Simulation summary

When orthorhombic Y2Mn2CoRuGe4 [C222, #21] is calculated with PBEsol, the volume is 16.3 Å³ per atom.

Experimentally, NbAu2 (P6/mmm) has a volume of 16.89 Å³/atom (diffraction). We ran PET-MAD-S 1.6 (machine-learned potential) on orthorhombic NbAu2 [Immm, #71] and found that its volume is 17.2 Å³ per atom.

When Li2InGaO4 [I-4] is calculated with MACE-MPA-0 (machine-learned potential), the volume is 12.4 Å³ per atom.

We ran PET-MAD-S 1.6+D3(BJ) (machine-learned potential) on rhombohedral RaIn2Br6 [R3, #146] and found that its volume is 38.3 Å³ per atom.

We ran vdW-DF3-opt2 on TaRuRhAl [I-4m2] and found that its volume is 14.8 Å³ per atom.

We ran optPBE-vdW on ilmenite CoMnO3 and found that its volume is 9.6 Å³ per atom.

When tetragonal ordered Al0.5Ga0.5Pt [I4/mmm, #139] is calculated with PBEsol, the volume is 14.5 Å³ per atom.

Measurements on NiSe (P63/mmc) find a volume of 15.51 Å³/atom (diffraction). When cubic NiSe [Fm-3m, #225] is calculated with PBEsol, the volume is 14.7 Å³ per atom.

Experimentally, SnTe (Fm-3m) has a volume of 31.55 Å³/atom (diffraction). When orthorhombic SnTe [Cmcm, #63] is calculated with optB88-vdW, the volume is 40.0 Å³ per atom.

We ran PET-MAD-S 1.6+D3(BJ) (machine-learned potential) on tetragonal Cs2CaH4 [I4/mmm, #139] and found that its volume is 22.9 Å³ per atom.

When MoSi2-type AlAu2 is calculated with SCAN+rVV10, the volume is 15.8 Å³ per atom.

We ran GAM on trigonal Si3C [P3m1, #156] (at a pressure of 20 GPa) and found that its volume is 10.8 Å³ per atom.

We ran r2SCAN on tetragonal SnSi6C [P-42m, #111] and found that its volume is 18.7 Å³ per atom.

When trigonal SnCdTe2 [P3m1, #156] (under biaxial strain of -1.5% in the (0001) plane) is calculated with rVV10, the volume is 37.4 Å³ per atom.

Experiment gives AlAs (F-43m) a volume of 22.67 Å³/atom (diffraction). When zinc-blende AlAs is calculated with WC, the volume is 22.9 Å³ per atom.

Measurements on unstrained Sn (Fd-3m) find a volume of 34.19 Å³/atom (diffraction). When alpha-Sn [Fd-3m] (-2.4% biaxial strain in the (001) plane) is calculated with r2SCAN+rVV10, the volume is 34.0 Å³ per atom.

When CaAg5 [F-43m] is calculated with PET-OMat-S (machine-learned potential), the volume is 20.5 Å³ per atom.

We ran r2SCAN on Ag3AuTeSe [R3] (+0.8% biaxial strain in the (0001) plane) and found that its volume is 24.3 Å³ per atom.

When orthorhombic ordered InAs0.8Sb0.2 [Imm2, #44] is calculated with r2SCAN, the volume is 29.8 Å³ per atom.

We ran HSE06 on orthorhombic Nb3CON [Imm2, #44] and found that its volume is 11.5 Å³ per atom.

We ran PET-MAD-S 1.6+D3(BJ) (machine-learned potential) on monoclinic Ba4Zn2As3P [Cm, #8] and found that its volume is 29.3 Å³ per atom.

When tetragonal In4SnSb [P4mm, #99] is calculated with PBEsol, the volume is 26.9 Å³ per atom.

When cubic ordered W0.75Mo0.25 [Pm-3n, #223] is calculated with EAM (force field), the volume is 16.6 Å³ per atom.

We ran revPBE0 on monoclinic ordered In0.75Al0.25Sb [Pm, #6] and found that its volume is 34.0 Å³ per atom.